Calculated properties

According to PBEsol, TiMoRu3Co3 in P-4m2 has a K_0 of 277 GPa.
According to PET-OMat-S (machine-learned potential), YNiGa2 in R-3m, rhombohedral has a K_0 of 89 GPa.
At the BLYP+SOC level, CuIn2PSe2 in I-4m2, tetragonal shows a K_0 of 45 GPa.
At the PET-MAD-S 1.6 (machine-learned potential) level, Fr2PI5 in I4mm shows a K_0 of 11 GPa.
At the PBEsol level, Hf2Rh6C in Fm-3m, cubic shows a K_0 of 257 GPa.
At the r2SCAN level, B2 RuAl in Pm-3m shows a K_0 of 223 GPa. Experimentally, RuAl (Pm-3m) has a bulk modulus of 208 GPa (polycrystal, experimental column of Table 8).
According to SevenNet-0 (machine-learned potential), RuFeO3 in Amm2, orthorhombic (remark: not the ground state; doubtful: it relaxed to a cell whose proportions differ from the given one's by over 8%) has a K_0 of 124 GPa.
At the PBEsol level, La2NiN2 in I4/mmm, tetragonal shows a K_0 of 122 GPa.
At the PET-OMat-S (machine-learned potential) level, CGe2Si7 in R3m, rhombohedral shows a K_0 of 87 GPa.
At the PET-MAD-S 1.6 (machine-learned potential) level, Be2Zn4S2Te3Se in C2 shows a K_0 of 61 GPa.
At the PBEsol level, CaCu3B in P-6m2, hexagonal shows a K_0 of 94 GPa.
At the PET-OMAD-S (machine-learned potential) level, Nb5Ti in C2/m shows a K_0 of 137 GPa.
According to SevenNet-0 (machine-learned potential), TaMoPt6 in P-6m2 has a K_0 of 240 GPa.
At the PBEsol level, ZrVInC in P-3m1, trigonal shows a K_0 of 135 GPa.
According to PET-OMat-S (machine-learned potential), Zr2GaC in P63/mmc, hexagonal has a K_0 of 109 GPa.
According to PBEsol, Ni2RhAl in P4/mmm, tetragonal has a K_0 of 213 GPa.
According to vdW-DF-cx, Sc2AgSn in Fm-3m, cubic has a K_0 of 88 GPa.
According to PBEsol, YAsS2 in Cm has a K_0 of 35 GPa.
At the PBEsol level, VWN in Imma, orthorhombic shows a K_0 of 290 GPa.
According to PBEsol, RbCdSbBr3Cl3 in P1 has a K_0 of 12 GPa.
According to PET-MAD-S 1.6 (machine-learned potential), MgHfRuRh in F-43m, cubic has a K_0 of 155 GPa.
According to SevenNet-0 (machine-learned potential), TaRhNi4 in F-43m, cubic has a K_0 of 226 GPa.
According to PBEsol, In3Al2SbAs4 in R3m, rhombohedral has a K_0 of 57 GPa.
At the PBEsol level, La3CuN3 in P4/mmm, tetragonal shows a K_0 of 124 GPa.